LiFeMoO4Cl (space group P21/m), Ga substituting for Fe, 1 in 4 by HSE06 (remark: doubtful) → theoretical largest gap near E<sub>F</sub> 1.845 eV
InGaWO<sub>6</sub> (space group #113), Zn<sub>Ga</sub> center, substitution level 1/4 by r²SCAN+rVV10 → theoretical largest gap near E<sub>F</sub> 2.089 eV, theoretical E<sub>LUMO</sub> − E<sub>HOMO</sub> 0.000 eV
Cd<sub>5</sub>Hg<sub>2</sub>S<sub>6</sub>Se (space group #44) by HSE06 → theoretical largest gap near E<sub>F</sub> 1.179 eV, theoretical E<sub>LUMO</sub> − E<sub>HOMO</sub> 1.179 eV
Sr<sub>2</sub>ZrO<sub>4</sub> (space group #55), As<sub>O</sub> center (5-fold site), substitution level 1/16 by HSE06 → theoretical largest gap near E<sub>F</sub> 1.417 eV, theoretical E<sub>LUMO</sub> − E<sub>HOMO</sub> 1.417 eV, total spin moment per cell 1 Bohr magnetons, largest single-site spin moment (m<sub>max</sub>) 0.520 Bohr magnetons
CsKCl<sub>2</sub>F<sub>2</sub> (space group #107), Rb<sub>Cs</sub> center, substitution level 1/5 by DD-RSH-CAM → theoretical largest gap near E<sub>F</sub> 7.615 eV, theoretical E<sub>LUMO</sub> − E<sub>HOMO</sub> 7.615 eV
ullmannite-type IrBiSe, Sn<sub>Bi</sub> center, substitution level 1/8 by vdW-DF-cx → theoretical largest gap near E<sub>F</sub> 0.516 eV, theoretical E<sub>LUMO</sub> − E<sub>HOMO</sub> 0.000 eV
Al<sub>3</sub>P<sub>2</sub>As (space group #115) by DD-r²SCANH → theoretical largest gap near E<sub>F</sub> 2.425 eV, theoretical E<sub>LUMO</sub> − E<sub>HOMO</sub> 2.425 eV
In<sub>2</sub>GaPAs<sub>2</sub> (space group #6) by HSE06 → theoretical largest gap near E<sub>F</sub> 0.616 eV, theoretical E<sub>LUMO</sub> − E<sub>HOMO</sub> 0.616 eV
Ba<sub>3</sub>HfSn<sub>2</sub>O<sub>9</sub> (space group #164), Ge<sub>Sn</sub> center, substitution level 1/6 by evGW0@r²SCAN → theoretical largest gap near E<sub>F</sub> 4.582 eV, theoretical E<sub>LUMO</sub> − E<sub>HOMO</sub> 4.582 eV
Cs2Au2SnS4 (space group C2/c), Ga substituting for Sn, 1 in 4 by GW (G₀W₀@r²SCAN) (remark: doubtful) → theoretical largest gap near E<sub>F</sub> 1.928 eV
Zn<sub>5</sub>S<sub>3</sub>Te<sub>2</sub> (space group #160), Cl<sub>S</sub> center (site 3 of 3), substitution level 1/12 by HSE06 → theoretical largest gap near E<sub>F</sub> 0.991 eV, theoretical E<sub>LUMO</sub> − E<sub>HOMO</sub> 0.000 eV
InCrGaF<sub>6</sub> (space group #5), neutral Ga<sub>i</sub> center, 27-site supercell by HSE06 → theoretical largest gap near E<sub>F</sub> 2.546 eV, theoretical E<sub>LUMO</sub> − E<sub>HOMO</sub> 2.546 eV, total spin moment per cell 11 Bohr magnetons, largest single-site spin moment (m<sub>max</sub>) 3.292 Bohr magnetons
Mg2GeSi2O8 (space group C2/m), neutral O vacancy (site 2 of 4), 26-atom cell by DSH → theoretical largest gap near E<sub>F</sub> 6.699 eV, theoretical E<sub>LUMO</sub> − E<sub>HOMO</sub> 6.699 eV
K<sub>2</sub>NaAlP<sub>2</sub> (space group #72) by DD-r²SCANH → theoretical largest gap near E<sub>F</sub> 2.994 eV, theoretical E<sub>LUMO</sub> − E<sub>HOMO</sub> 2.994 eV
InN (space group #216), Zr<sub>In</sub> center, 3.7% Zr doping by HSE06 → theoretical largest gap near E<sub>F</sub> 0.566 eV, theoretical E<sub>LUMO</sub> − E<sub>HOMO</sub> 0.000 eV; vs experiment: undoped InN (zincblende, F-43m): band gap 0.61 eV (direct)
Ga<sub>2</sub>Al<sub>4</sub>P<sub>3</sub>As<sub>3</sub> (space group #156) by r²SCAN-L → theoretical largest gap near E<sub>F</sub> 1.473 eV, theoretical E<sub>LUMO</sub> − E<sub>HOMO</sub> 1.473 eV
V2Pt2S3Se5 (space group Cm), Te substituting for S (site 2 of 3), 1 in 6 by HSE06+D3(BJ) → theoretical largest gap near E<sub>F</sub> 0.467 eV, theoretical E<sub>LUMO</sub> − E<sub>HOMO</sub> 0.467 eV, total spin moment per cell 4 Bohr magnetons, largest single-site spin moment (m<sub>max</sub>) 1.492 Bohr magnetons
rhombohedral double perovskite Ba<sub>2</sub>BiTaO<sub>6</sub>, Te<sub>Bi</sub> center, substitution level 1/4 by HSE12 (remark: doubtful: the cell isn't fully relaxed) → theoretical largest gap near E<sub>F</sub> 2.091 eV, theoretical E<sub>LUMO</sub> − E<sub>HOMO</sub> 2.091 eV, total spin moment per cell 1 Bohr magnetons, largest single-site spin moment (m<sub>max</sub>) 0.132 Bohr magnetons; vs experiment: Ba2BiTaO6 (R-3): band gap 3.2 eV (film, 40 nm, optical absorption)
InS (space group #58), C<sub>S</sub> center, 6.25% C doping by PBEsol (remark: doubtful: it relaxed to a cell whose proportions differ from the given one's by over 8%) → theoretical largest gap near E<sub>F</sub> 0.841 eV, theoretical E<sub>LUMO</sub> − E<sub>HOMO</sub> 0.050 eV; vs experiment: undoped InS (Pnnm): band gap 1.9 eV (single crystal, 300 K, optical measurements)
Ga<sub>2</sub>SiS (space group #122) by PBEsol → theoretical largest gap near E<sub>F</sub> 1.316 eV, theoretical E<sub>LUMO</sub> − E<sub>HOMO</sub> 1.316 eV
Ca<sub>2</sub>Bi<sub>2</sub>Se<sub>5</sub> (space group #164), As<sub>Se</sub> center (next to 3 Bi), 5% As doping by SCAN0 (remark: doubtful) → theoretical largest gap near E<sub>F</sub> 0.991 eV, total spin moment per cell 0.500 Bohr magnetons, largest single-site spin moment (m<sub>max</sub>) 0.118 Bohr magnetons
Rb<sub>2</sub>PtBr<sub>2</sub>I<sub>4</sub> (space group #139), S<sub>Br</sub> center, substitution level 1/8 by HSE06 (remark: doubtful: the cell's symmetry or starting geometry may have kept it from a lower structure) → theoretical largest gap near E<sub>F</sub> 1.243 eV, theoretical E<sub>LUMO</sub> − E<sub>HOMO</sub> 1.243 eV
In<sub>2</sub>S<sub>3</sub> (space group #2) by HSE06 → theoretical largest gap near E<sub>F</sub> 2.226 eV, theoretical E<sub>LUMO</sub> − E<sub>HOMO</sub> 2.226 eV; vs experiment: In2S3 (I41/amd): band gap 1.96 eV
Ag<sub>2</sub>ZnSiTe<sub>4</sub> (space group #121) by DD-RSH-CAM → theoretical largest gap near E<sub>F</sub> 1.029 eV, theoretical E<sub>LUMO</sub> − E<sub>HOMO</sub> 1.029 eV
SnGe<sub>12</sub>Si<sub>3</sub> (space group #6), neutral Ge<sub>Si</sub> center (site 3 of 3), 32-site supercell by HSE06 → theoretical largest gap near E<sub>F</sub> 0.618 eV, theoretical E<sub>LUMO</sub> − E<sub>HOMO</sub> 0.618 eV
MoSSe, Sb substituting for Se in a sheet, 1 in 12 by HSE06 → theoretical largest gap near E<sub>F</sub> 1.141 eV, theoretical E<sub>LUMO</sub> − E<sub>HOMO</sub> 0.669 eV, total spin moment per cell 1 Bohr magnetons, largest single-site spin moment (m<sub>max</sub>) 0.269 Bohr magnetons
FrInO<sub>2</sub> (space group #122), neutral V<sub>In</sub> center, 32-site supercell by HSE06 (remark: doubtful) → theoretical largest gap near E<sub>F</sub> 1.489 eV
Mg<sub>2</sub>CdZnTe<sub>4</sub> (space group #160), neutral V<sub>Te</sub> center (next to 1 Cd and 3 Zn), 32-site supercell by TASK → theoretical largest gap near E<sub>F</sub> 2.232 eV, theoretical E<sub>LUMO</sub> − E<sub>HOMO</sub> 2.232 eV
β-MgMoO<sub>4</sub> (space group #12), Sb<sub>Mo</sub> center (site 2 of 2), substitution level 1/4 by r²SCAN → theoretical largest gap near E<sub>F</sub> 3.470 eV, theoretical E<sub>LUMO</sub> − E<sub>HOMO</sub> 0.000 eV; vs experiment: undoped MgMoO4 (C2/m): band gap 4.97 eV (single crystal, optical absorption edge)
HfGe<sub>3</sub>O<sub>8</sub> (space group #10), neutral V<sub>O</sub> center (site 2 of 4), 48-site supercell by HSE06 → theoretical largest gap near E<sub>F</sub> 2.018 eV, theoretical E<sub>LUMO</sub> − E<sub>HOMO</sub> 2.018 eV
cinnabar-type HgSe, Te<sub>Se</sub> center, substitution level 1/12 by HSE06+D3 → theoretical largest gap near E<sub>F</sub> 1.514 eV, theoretical E<sub>LUMO</sub> − E<sub>HOMO</sub> 1.514 eV; vs experiment: undoped HgSe (F-43m): band gap 0.0 eV (zero-gap material)
LiInPb<sub>2</sub>O<sub>6</sub> (space group #146), Hg<sub>In</sub> center, substitution level 1/4 by r²SCAN+rVV10 → theoretical largest gap near E<sub>F</sub> 0.343 eV, theoretical E<sub>LUMO</sub> − E<sub>HOMO</sub> 0.000 eV